Computed values

[mBEEF] SrAgP (space group P-6m2): average volume per atom = 24 Å^3/atom; vs measured: SrAgP (P63/mmc): volume 23.09 Å³/atom (diffraction)
[MACE-MPA-0 (machine-learned potential)] Na2CaSnBr6 (space group R3): average volume per atom = 33 Å^3/atom
[PET-MAD-S 1.6 (machine-learned potential)] Ta5Ru (space group P4/mmm): average volume per atom = 17 Å^3/atom
[r²SCAN] Tl3VO4 (space group Imm2), +0.75% uniaxial strain along [100]: average volume per atom = 20 Å^3/atom
[OFR2] HfW2N3 (space group R32): average volume per atom = 11 Å^3/atom
[r²SCAN+D3(BJ)] SrLu2S2H4 (space group I4/mmm), +0.5% uniaxial strain along [100]: average volume per atom = 14 Å^3/atom
[MACE-MPA-0 (machine-learned potential)] InScY4Sb6 (space group Cm): average volume per atom = 36 Å^3/atom
[GGA-PBEsol] Al3GaO6 (space group Cm): average volume per atom = 10 Å^3/atom
[PET-OMAD-S (machine-learned potential)] La4Mg3Ga (space group R-3m): average volume per atom = 29 Å^3/atom
[OFR2] BaCdLa2O5 (space group Immm): average volume per atom = 17 Å^3/atom
[PET-OMat-S+D3(BJ) (machine-learned potential)] kesterite-type Cu2ZnSnS4, -1.5% uniaxial strain along [001]: average volume per atom = 19 Å^3/atom; vs measured: unstrained Cu2ZnSnS4 (I-4): volume 20.02 Å³/atom (293 K, diffraction)
[PET-OMat-S (machine-learned potential)] YAgSSe (space group Cmm2): average volume per atom = 23 Å^3/atom
[GGA-PBEsol] Al2AsSb (space group R3m), -1% uniaxial strain along [11-20]: average volume per atom = 26 Å^3/atom
[r²SCAN] Li2O (space group P42/mnm), -0.75% uniaxial strain along [100]: average volume per atom = 9 Å^3/atom; vs measured: unstrained Li2O (Fm-3m): volume 8.19 Å³/atom (diffraction)
[HSE] Be2CdZnTe4 (space group P3m1): average volume per atom = 27 Å^3/atom
[optB88-vdW] Ti2TaGeSi5 (space group C2): average volume per atom = 15 Å^3/atom
[r²SCAN] PtSi4C4Sn (space group P3m1): average volume per atom = 13 Å^3/atom
[r²SCAN] γ′-Ni3Al (space group Pm-3m), +2.4% biaxial strain in the (110) plane: average volume per atom = 11 Å^3/atom
[CHGNet 0.3.0+D3(BJ) (machine-learned potential)] InGa3P3As (space group R3m), -0.5% biaxial strain in the (0001) plane: average volume per atom = 22 Å^3/atom
[vdW-DF-C09] ZrSnS4 (space group P3m1), 1 + 1 superlattice: average volume per atom = 22 Å^3/atom
[PET-OMAD-S (machine-learned potential)] AgIn (space group Pmma): average volume per atom = 20 Å^3/atom
[PET-MAD-S 1.6 (machine-learned potential)] Ga2AlN3 (space group P-3m1): average volume per atom = 9 Å^3/atom
[HSE06+D3(BJ)] Tl2Ga2S3Te (space group P3m1): average volume per atom = 26 Å^3/atom
[GGA-PBEsol] HfZr4VN6 (space group P3m1) (remark: not the ground state; doubtful): average volume per atom = 11 Å^3/atom